First-principles data

Q: What does PBE give for lonsdaleite Ge (remark: without LO-TO splitting)?
A: The highest optical phonon frequency at Γ is 271 1/cm.
Measurements on it find a highest zone-centre phonon of 299 cm⁻¹ (4-layer polytype, powder, Raman).

Task: estimate the MS2 result for ordered ZnS0.5Se0.5 [P-4m2, No. 115].
Answer: calculated minimum vertical band gap 2.009 eV